Simulation summary

Crystal & Symmetry & System & Functional & Calculated bandgap energy [eV] & expt. \\
\hline
BiNaS$_2$ & R-3m, no. 166 & at a pressure of 1.5 GPa & GW (G0W0@PBE) & 2.2 & BiNaS2 (alloy, Fm-3m): band gap = 1.4 eV (nanostructure, optical absorption) \\
AlAuBr$_2$Cl$_2$ & Cm, no. 8 & - & HSE06 & 2.5 & - \\
Cl$_2$Fe$_2$O$_5$Sr$_3$ & I4/mmm, no. 139 & - & PBE & 0.0 & band gap = 2.2 eV (ellipsometry) \\
Sc3InN4 & C2/m & - & PBE & 1.0 & - \\
Ni$_2$Si & I4/mmm, no. 139 & same cell size and shape as Pt$_2$Si & LDA & 0.0 & unstrained Ni2Si (Pnma): band gap = 0 eV (metallic, no gap) \\
WGeSi & I4mm & +1% biaxial strain in the (001) plane & PBE & 0.0 & - \\
Pb$_3$Se$_4$Sn & Cmmm, no. 65 & (001)-plane biaxial strain: -0.75% & PBE & 0.0 & - \\
AsBi$_2$ClSc$_2$ & P3m1, no. 156 & same cell size and shape as Lu$_2$Bi$_2$AsCl & optB88-vdW & 0.0 & - \\
C$_2$GaNb & P-3m1, no. 164 & - & rev-vdW-DF2 & 0.0 & - \\
Co$_2$Zr & Fd-3m, no. 227 & - & r2SCAN & 0.0 & - \\
HgZnTe2 & P63mc & - & PBE & 0.0 & - \\
Co$_4$ScTi & F-43m, no. 216 & - & PBE & 0.0 & - \\